Crystal, Symmetry, System, Theory, Remark, Result, lab value
Cd₅Se₄S, No. 36, -, r2SCAN+rVV10, -, average volume per atom 27.7 Å³ per atom, -
Cu7FeV8O32, Cm, -, r2SCAN+U+rVV10, -, formation energy -1.56 eV/atom, -
RbSmGeSe₄, No. 19, (001) surface plane, r2SCAN+rVV10, 4f levels left out, semilocal electron affinity χ = E_vac − EC 1.89 eV; E_vac − E_VBM (semilocal DFT) 3.91 eV, -
RuIn₃, No. 136, (100) surface plane, "HSE06, as a correction to r2SCAN+rVV10", -, ionisation potential at the HSE06 level 4.08 eV; HSE06 electron affinity 3.63 eV, -
Sc₅S₆, No. 12, (10-1) surface plane, DFT (r2SCAN), -, γ_surf 0.62 J/m², -
AgSn₂Sb₃, No. 71, (130) surface plane, DFT (r2SCAN), -, γ_surf 0.35 J/m², -
Bi₂₄SnGeO₄₀, No. 195, -, r2SCANh, -, computed band-gap energy 3.61 eV, -
C₂N₂SeS₂, No. 62, P_S defect, "r2SCAN+rVV10, against HSE06's band edges", -, "min(ET − EV, EC − ET) for the deepest defect level 1.00 eV; donor ionization energy 2.19 eV; dopant acceptor ionization energy EA − EV 2.16 eV", -
Zn₈Ga₁₆Ge₇N₃₂Te, No. 121, ISPIN = 1, r2SCANh, -, density ρ 6.16 g/cm³, -
wurtzite-derived Zn2SbN3, Cmc21, (310) surface, DFT (r2SCAN), -, γ_surf 1.57 J/m², -
Mg4Cd2N, I41/amd, -, DFT (r2SCAN), -, average volume per atom 17.7 Å³ per atom, -
Tb3Au2In3, P-62m, (11-21) surface, DFT (r2SCAN), -, adsorption energy of intact CH₄ (r²SCAN) -0.25 eV, -
CuBe₂GaS₄, No. 121, -, hybrid DFT (HSE06), -, computed band-gap energy 3.41 eV, -
Sr2SBr2, P-3m1, Zr on Sr's site, the study of a defect in HSE06 (with r2SCAN+rVV10's lattice and size correction), -, HSE06 donor ionization energy 1.26 eV; acceptor transition level of the defect above the valence band maximum (HSE06) 4.12 eV; deepest defect level from the nearest band edge (HSE06) 2.19 eV, -
CuAgAu2, P4/mmm, -, DFT (r2SCAN), -, density ρ 14.72 g/cm³; energy above the lowest-energy combination of other phases -2 meV atom⁻¹; cohesive energy Ec 3.47 eV/atom; density of states at the Fermi energy 0.27 per eV per atom, -
anti-NiAs-type NbN, -, -, hybrid DFT (HSE06), -, computed band-gap energy 0.00 eV, "NbN (δ, cubic, Fm-3m): band gap = 0 eV (a metal, no gap)"
HfTa₂Te₆, No. 12, -, rev-vdW-DF2, -, density ρ 8.74 g/cm³; energy above the lowest-energy combination of other phases 40 meV atom⁻¹; density of states at the Fermi energy 0.62 per eV per atom, -
Sc₅ZrCo₄, No. 123, -, DFT (r2SCAN), -, density ρ 5.11 g/cm³; energy above the lowest-energy combination of other phases -6 meV atom⁻¹; cohesive energy Ec 4.74 eV/atom; density of states at the Fermi energy 0.44 per eV per atom, -
chalcopyrite MgGeAs₂, -, -, DFT-PBEsol, -, B0 57 GPa, -
Sr₄GaSb, No. 62, (010) surface plane, r2SCAN+rVV10, -, E_vac − EF 2.74 eV, -
SrAu₂SiSe₄, No. 23, -, r2SCAN+rVV10, -, average volume per atom 26.0 Å³ per atom, -
Hg₂GeTe₄, No. 82, (110) surface plane, r2SCAN+rVV10, -, γ_surf 0.44 J/m², -
Cs2NaVO4, P21/m, -, DFT (r2SCAN), -, average volume per atom 19.3 Å³ per atom, volume = 20.14 Å³/atom (diffraction)
ScHf₂N₃, No. 71, -, DFT (r2SCAN), -, average volume per atom 11.5 Å³ per atom, -
Tl₄Nb₄O₁₃, No. 216, (311) surface plane, r2SCAN+rVV10, -, γ_surf 0.90 J/m², -
In₂Ti₂O₇, No. 227, -, r2SCAN+rVV10, -, density ρ 5.95 g/cm³; energy above the lowest-energy combination of other phases 106 meV atom⁻¹; cohesive energy Ec 5.78 eV/atom, -
ZrVGe, I4/mmm, -, DFT (r2SCAN), -, average volume per atom 17.1 Å³ per atom, -
alpha-Mg₃N₂, -, Cr_Mg defect, the study of a defect in HSE06 (with r2SCAN's lattice and size correction), -, HSE06 donor ionization energy 0.71 eV; deepest defect level from the nearest band edge (HSE06) 1.35 eV, -
Y₂HfO₅, No. 63, -, hybrid DFT (HSE06), -, computed band-gap energy 5.79 eV, -
CaCd₂O₃, No. 164, -, DFT (r2SCAN), -, average volume per atom 13.2 Å³ per atom, -
La5AuTe4, I4/mmm, -, r2SCAN+rVV10, -, computed band-gap energy 0.00 eV, -
La₃Ge₂Si₂, No. 71, -, DFT (r2SCAN), -, B0 75 GPa, -